| formula | symmetry | case | method | remark | result | measured |
|---|---|---|---|---|---|---|
| BaZrGeO5 | C2/c | Sb substituting for Ge, 1 in 4 | SCAN+rVV10 | - | total spin magnetic moment of the cell 1 μ_B; highest spin magnetic moment among all atomic sites 0.197 μ_B | - |
| CoTa | Cmcm | (010) surface, 12.4 Å thin film | SOGGA | - | vacuum work function 3.91 eV | - |
| CdMg₂Se₃ | C2/m | - | r2SCAN meta-GGA | - | mean bond length at the Cd site for 4-fold coordination 2.805 Å; mean bond length at the Mg site for 4-fold coordination 2.756 Å | - |
| Lu₄Y₃LaO₁₂ | Pm | - | r2SCAN meta-GGA | - | threshold energy for strong absorption (10 per micrometer) 5.419 eV; power reflection coefficient at 589 nm 12.54 %; index of refraction at 589 nm 2.097; imaginary refractive index (589 nm) 0.000; index of refraction at 193 nm 2.714; imaginary refractive index (193 nm) 0.756 | - |
| Ga₄AgBa₂Ge₃ | P4̄m2 | neutral vacancy on the Ba sublattice, pure-element reservoirs, 30-atom supercell | MACE-MPA-0 (machine-learned potential) | - | E_form 2.50 eV | - |
| Ag3Cu4 | Cm | - | DFT (PBEsol) | - | ΔEf 0.09 eV/atom | - |
| Ni₄Mg₂C | I4₁/amd | (001) surface, 5.6 Å thin film | BLYP | - | vacuum work function 3.19 eV | - |
| Pb2SeTe | P2/m | Sb substituting for Se (site 2 of 2), 1 in 6 | r2SCAN meta-GGA | doubtful: the cells may differ in a second way, such as a distortion that only some of them made, so their differences needn't come from the stated change | computed largest Eg near the Fermi energy 0.754 eV | undoped PbSe0.5Te0.5 (alloy, Fm-3m): band gap 0.3 eV (300 K, optical gap) |